Task: estimate the MACE-MPA-0 (machine-learned potential) result for CuVO3 [Im-3] (+1.6% biaxial strain in the (111) plane) (remark: doubtful: the cells may differ in a second way, such as a distortion that only some of them made, so their differences needn't come from the stated change).
Answer: energy relative to the unstrained cell -0.014 meV/atom and mean in-plane stress, positive in tension 2.330 GPa

Q: What does rVV10 give for triclinic C8H6BrN3O2 [P-1] (at a pressure of 2 GPa) (remark: without LO-TO splitting)?
A: The top optical phonon is 3116 cm-1.

Measurements on unstrained Fe3Pt (Cu3Au type, Pm-3m) find an ordered moment of 2.7 μB (for Fe, 4.2 K, atomically ordered).
Task: estimate the PBEsol result for L12 Fe3Pt (biaxially strained by +1% in the (111) plane).
Answer: density of states within about 0.2 eV of the Fermi level 1.110 states/eV per atom, mean Fermi velocity 3.141 10⁵ m/s, spin polarisation near the Fermi level -51.32 %, largest spin moment on one atom 2.717 μB, energy relative to the unstrained cell 2.150 meV/atom and mean in-plane stress, positive in tension 3.164 GPa

Task: estimate the LDA result for monoclinic Bi3Sb2Te2 [C2/m].
Answer: density of states within about 0.2 eV of the Fermi level 0.306 states/eV per atom

Task: estimate the PBEsol result for orthorhombic LaScAl2O6 [Imm2] (biaxially strained by -1.6% in the (001) plane).
Answer: volume 10 Å³/atom

Task: estimate the PBEsol result for rhombohedral Ti2Au2C [R-3m].
Answer: energy of formation -0.6 eV/atom

Task: estimate the r2SCAN result for Fe4Si3Ge3 [C222].
Answer: longest distance from Fe to its first shell of neighbours 2.929 Å

Task: estimate the PET-MAD-S 1.6 (machine-learned potential) result for monoclinic Cd2Al3GaSe8 [C2].
Answer: volume 26 Å³/atom

Q: What does r2SCAN give for ScAg2O4 [I41/a] (+2% biaxial strain in the (001) plane)?
A: The energy relative to the unstrained cell is 7.207 meV/atom and the mean in-plane stress, positive in tension is 5.146 GPa.

Task: estimate the PET-OMat-S (machine-learned potential) result for monoclinic K2PdMg2Cl8 [C2/m] (remark: without LO-TO splitting).
Answer: top optical phonon 362 cm-1

Q: What does WC give for cubic Ni3AuC [Pm-3m]?
A: The theoretical band gap is 0.0 eV.

Task: estimate the PBEsol result for orthorhombic Ca2Ga2O5 [Ima2] (+2% biaxial (001) strain at constant perpendicular cell length).
Answer: mean electron mass 0.29 m_e

Q: What does PET-OMAD-S (machine-learned potential) give for cubic Nb3Ru [Pm-3n] ([111] axis strained uniaxially by -0.5%)?
A: The energy relative to the unstrained cell is 0.196 meV/atom and the uniaxial stress, positive in tension is -0.774 GPa.

Task: estimate the SevenNet-l3i5 (machine-learned potential) result for orthorhombic NiSi [Pmmm] (remark: doubtful).
Answer: energy relative to the Pmmn order 147.3 meV/atom

Task: estimate the LDA result for FeB-type HfSi [Pnma].
Answer: density of states within about 0.2 eV of the Fermi level 0.224 states/eV per atom

Experiment gives BiAlCl6 (P21/c) a volume of 29.79 Å³/atom (diffraction).
Task: estimate the HSE06 result for BiAlCl6 [R-3].
Answer: volume 25 Å³/atom

Task: estimate the SevenNet-l3i5 (machine-learned potential) result for Cs2NaIrCl6 [Fm-3m].
Answer: bulk modulus 20 GPa

Q: What does PBEsol give for cubic Rb2LiCdF6 [Fm-3m] (biaxially strained by -0.5% in the (001) plane)?
A: The density of states within about 0.2 eV of the Fermi level is 0.738 states/eV per atom, the energy relative to the unstrained cell is 0.290 meV/atom and the mean in-plane stress, positive in tension is -0.343 GPa.

Q: What does PBEsol give for cubic CdSc2O4 [Fd-3m] (at a pressure of 4 GPa)?
A: The mean electron mass is 0.36 m_e.

Task: estimate the r²SCAN+D4+SOC result for orthorhombic C5H6IN3O2 [P2_12_12_1] (at a pressure of 0.5 GPa).
Answer: mean electron mass 6.23 m_e

Q: What does r²SCAN+D3(BJ) give for monoclinic Pt3TiTeSe7 [Cm]?
A: The density of states within about 0.4 eV of the Fermi level is 0.192 states/eV per atom.

Task: estimate the EAM (force field) result for Ta7Au6 [R-3m] (remark: without LO-TO splitting).
Answer: top optical phonon 202 cm-1

Task: estimate the r2SCAN result for MnCu4Hg5 [P4/mmm] (+2.4% biaxial strain in the (001) plane).
Answer: theoretical band gap 0.0 eV

Q: What does PET-OMat-S (machine-learned potential) give for monoclinic V3NiCo4Si4 [Pm]?
A: The energy of formation is -0.5 eV/atom.

Q: What does mBEEF give for tetragonal Y4AlSb5 [I4/m] (lattice fixed to that of Y4ScSb5)?
A: The density of states within about 0.2 eV of the Fermi level is 0.277 states/eV per atom.

Q: What does r2SCAN give for monoclinic Hg6S2Se3Te [Pm]?
A: The mean distance from the Hg site to its 4 nearest neighbours is 2.675 Å.

Q: What does PBEsol give for tetragonal Ni2CuIn [P4/mmm]?
A: The volume is 13 Å³/atom.

Q: What does rVV10 give for triclinic C6H4F4Br2N2 [P-1]?
A: The lowest optical phonon at the zone centre (negative if imaginary) is 36.96 cm⁻¹.

Task: estimate the PET-OMat-S (machine-learned potential) result for rhombohedral V3Cr3Ge2 [R32] (remark: without LO-TO splitting).
Answer: top optical phonon 302 cm-1

Task: estimate the mBEEF result for tetragonal LuNiC2 [P4/nmm] (remark: doubtful: it includes the strain energy of another functional's geometry).
Answer: energy of formation -0.3 eV/atom

Q: What does r2SCAN give for orthorhombic CuC2N3 [Pnma] (biaxially strained by -2% in the (001) plane)?
A: The lattice constant a is 15.05 Å, the lattice constant b is 3.409 Å, the lattice constant c is 6.243 Å, the density is 2.687 g/cm³, the mean distance to the nearest neighbour is 1.295 Å and the shortest distance from Cu to its first shell of neighbours is 1.801 Å.

Task: estimate the PBEsol result for monoclinic Sr2LuInTe4 [P2/m] (ordered, space group P2/m, 46% unlike pairs).
Answer: theoretical band gap 0.0 eV